Formula  Space group  Case  Method  Remark  Electron affinity (EA) [eV]  measured
TiGeO4 (010)  Cmmm  t_film = 9.6 Å  LDA  -  7.16  -
CdZnSe2  R3m  (11-20) surface, 4.2 Å film  r2SCAN  -  3.60  -
Tl2O  R-3m  sheet, 4-layer  LDA  -  4.29  -
t-ZrO2 (100)  -  t_film = 5.4 Å  PBE  -  2.28  ZrO2 (phase not stated): electron affinity = 2.5 eV
2H-MoTe2  -  sheet, 2-layer  HSE06@PBE  -  3.52  MoTe2 (P63/mmc): electron affinity = 4.14 eV (film, 5.6 nm, UPS valence edge combined with the Tauc gap)
3R-MoSSe  R3m  sheet, 2 layers  PBE+D3(BJ)  doubtful  3.57  -
TlBiSeTe (11-20)  R3m  t_film = 8.7 Å  HSE06@PBE  -  3.53  -
Si4C (11-20)  R3m  t_film = 3.5 Å  r2SCAN  -  4.42  -
Zr2O2STe (100)  P21  t_film = 17.4 Å  LDA  -  4.56  -
BaCl2  -  (110) film, about 10 Å thick, with Ca for the outermost Ba  PBE  -  2.18  -
GaAlO3 (11-20)  R3c  t_film = 7.4 Å  PBE+D3  -  4.89  -
zinc-blende GaAs  F-43m  (110) surface, 18.3 Å film  PBE+D3(BJ)  -  4.27  electron affinity = 4.07 eV (single crystal, (110) face, photoelectric threshold minus gap)